First-principles data

zinc telluride (ZnTe), -0.75% (001) biaxial strain
functional: GGA-PBE
remark: doubtful
mean high-frequency relative permittivity: 9.186
experiment: unstrained ZnTe (zincblende, F-43m): electronic permittivity 7.3

MgCdTe2 (P3m1)
functional: GGA-PBEsol
remark: doubtful
mean high-frequency relative permittivity: 6.927

tetragonal BaO3Ti (P4mm), -0.75% (001) biaxial strain
functional: GGA-PBE
mean high-frequency relative permittivity: 5.728
polarization-averaged long-wavelength refractive index: 2.393
double refraction (ne − no): -0.232
experiment: unstrained BaO3Ti (P4mm): electronic permittivity 5.76 (approximate, square of visible refractive index 2.4), size of the birefringence 0.064 (single crystal, at 600 nm); unstrained BaO3Ti (perovskite, P4mm): refractive index 2.4

ScAl3N4 (P3m1), at 16 GPa
functional: LDA
mean high-frequency relative permittivity: 5.257
polarization-averaged long-wavelength refractive index: 2.293
double refraction (ne − no): -0.014

aluminum indium arsenide (Al3InAs4) (P-43m)
functional: GGA-PBE
remark: doubtful
mean high-frequency relative permittivity: 10.73
polarization-averaged long-wavelength refractive index: 3.276

4H-CSi, initial structure: P63mc, variant 1
functional: GGA-PBE
mean high-frequency relative permittivity: 7.085
polarization-averaged long-wavelength refractive index: 2.662
double refraction (ne − no): 0.054
experiment: electronic permittivity 6.78 (4-layer polytype, along c, fit to measured refractive indices), refractive index 2.712 (4H); CSi (4-layer polytype, P63mc): size of the birefringence 0.0543 (doped, at 584 nm, interference fringes in a prism)

NaCl-type ClRb
functional: LDA
mean high-frequency relative permittivity: 2.523
polarization-averaged long-wavelength refractive index: 1.588
double refraction (ne − no): 0.000
experiment: electronic permittivity 2.231 (at 589 nm, at sodium D line, not extrapolated to infinite wavelength), refractive index 1.48 (wavelength 1-8 um)

rock-salt PbTe (Fm-3m), -1% biaxial strain in the (110) plane
functional: LDA
remark: doubtful
mean high-frequency relative permittivity: 29.11
polarization-averaged long-wavelength refractive index: 5.396
experiment: unstrained PbTe (Fm-3m): refractive index 5.5 (infrared); unstrained PbTe (cubic, Fm-3m): electronic permittivity 33

tin sulfide (SnS2) (Fd-3m), ε_[110] = +2%, uniaxial
functional: GGA-PBEsol
remark: doubtful
mean high-frequency relative permittivity: 7.286
polarization-averaged long-wavelength refractive index: 2.699
experiment: unstrained SnS2 (P-3m1): electronic permittivity 7.6 (in the basal plane), refractive index 2.85 (at 589 nm, middle principal value)

CdIn2Se4 (P-42m), +4.5% shear strain between [110] and [001]
functional: GGA-PBEsol
remark: doubtful
mean high-frequency relative permittivity: 8.258
polarization-averaged long-wavelength refractive index: 2.874

ClFLi2 (P4/mmm), ε_[100] = +3%, uniaxial
functional: PBE+D3(BJ)
mean high-frequency relative permittivity: 2.511
polarization-averaged long-wavelength refractive index: 1.585

magnesium oxide (MgO), (111)-plane biaxial strain: +2.4%, cell clamped out of plane
functional: GGA-PBE
mean high-frequency relative permittivity: 3.234
polarization-averaged long-wavelength refractive index: 1.798
double refraction (ne − no): -0.011
experiment: unstrained MgO (Fm-3m): electronic permittivity 3.01 (single crystal, two-oscillator Lorentz fit, IR reflectance dispersion analysis), refractive index 1.74 (at 589 nm)

potassium cadmium phosphide (K4CdP2) (R-3m)
functional: GGA-PBE
remark: doubtful
mean high-frequency relative permittivity: 4.938
polarization-averaged long-wavelength refractive index: 2.222

S3SeW2 (P3m1), +2.4% (0001) biaxial strain
functional: PBE+D3(BJ)
remark: doubtful
mean high-frequency relative permittivity: 12.35
polarization-averaged long-wavelength refractive index: 3.515

rock-salt MgS, +1.5% (111) biaxial strain
functional: GGA-PBEsol
mean high-frequency relative permittivity: 5.484
polarization-averaged long-wavelength refractive index: 2.342
double refraction (ne − no): -0.009
experiment: unstrained MgS (Fm-3m): refractive index 2.271 (at 589 nm, 298 K); unstrained MgS (rock-salt, Fm-3m): electronic permittivity 5.11

C2SiTi (P3m1)
functional: GGA-PBE
remark: doubtful
mean high-frequency relative permittivity: 14.61
polarization-averaged long-wavelength refractive index: 3.822

cryolite-type Cl6Na3Sc, -2.4% (001) biaxial strain
functional: r2SCAN+D3(BJ)
mean high-frequency relative permittivity: 2.757

BiSc2N3 (Immm)
functional: GGA-PBE
remark: doubtful
mean high-frequency relative permittivity: 13.80

sodium hydride (NaH) (Fm-3m)
functional: PBE+D3(BJ)
mean high-frequency relative permittivity: 3.142
polarization-averaged long-wavelength refractive index: 1.772
double refraction (ne − no): 0.000
experiment: refractive index 1.47 (B1, at 589 nm)

aluminum nitride (AlN), ε_[0001] = +0.5%, uniaxial
functional: GGA-PBE
mean high-frequency relative permittivity: 4.482
experiment: unstrained AlN (P63mc): electronic permittivity 4.6

aluminum indium nitride (Al3InN4) (Pm-3m), under an applied pressure of 3 GPa
functional: GGA-PBE
mean high-frequency relative permittivity: 5.883

vacancy-ordered double perovskite Rb2SnBr6 (Fm-3m), on the lattice of Cs2SnBr6
functional: GGA-PBEsol
remark: doubtful
mean high-frequency relative permittivity: 3.440
polarization-averaged long-wavelength refractive index: 1.855

orthorhombic MgN2Si
functional: r²SCAN
mean high-frequency relative permittivity: 4.085

fluorite-type F2Mg
functional: GGA-PBEsol
mean high-frequency relative permittivity: 2.164
polarization-averaged long-wavelength refractive index: 1.471
double refraction (ne − no): 0.000
experiment: F2Mg (P42/mnm): refractive index 1.39 (at 500 nm, wavelength approximate), size of the birefringence 0.012 (single crystal, green light, optically positive); F2Mg (rutile, P42/mnm): electronic permittivity 1.9

Cd3ZnS4 (P-43m), +0.5% biaxial strain in the (001) plane
functional: GGA-PBEsol
remark: doubtful
mean high-frequency relative permittivity: 6.369

Cd4S3Se (Pm)
functional: GGA-PBEsol
remark: doubtful
mean high-frequency relative permittivity: 6.646
polarization-averaged long-wavelength refractive index: 2.578
experiment: CdSe0.25S0.75 (alloy, P63mc): refractive index 2.32 (film, transmission)

sodium zinc phosphide (NaZnP) (P4/nmm), ε_[001] = -1.5%, uniaxial
functional: GGA-PBEsol
remark: doubtful
mean high-frequency relative permittivity: 9.454

zinc-blende AlP (F-43m)
functional: GGA-PBEsol
mean high-frequency relative permittivity: 8.321
polarization-averaged long-wavelength refractive index: 2.885
double refraction (ne − no): 0.000
experiment: electronic permittivity 7.6 (zincblende, 300 K), refractive index 3 (zincblende, 300 K)

Br3ClRb4 (Im-3m)
functional: LDA
mean high-frequency relative permittivity: 2.973
polarization-averaged long-wavelength refractive index: 1.724
double refraction (ne − no): 0.000

AsCa2H3O6 (P-62m)
functional: PBEsol+D3(BJ)-ATM
remark: doubtful
mean high-frequency relative permittivity: 3.953
polarization-averaged long-wavelength refractive index: 1.988

monoclinic HNaO, ε_[100] = -3%, uniaxial
functional: GGA-PBE
mean high-frequency relative permittivity: 2.335
polarization-averaged long-wavelength refractive index: 1.528
experiment: unstrained HNaO (orthorhombic, Cmcm): refractive index 1.457 (at 589 nm, least principal value)

InGaAl2N4 (I-4), at 10 GPa
functional: r²SCAN
mean high-frequency relative permittivity: 5.036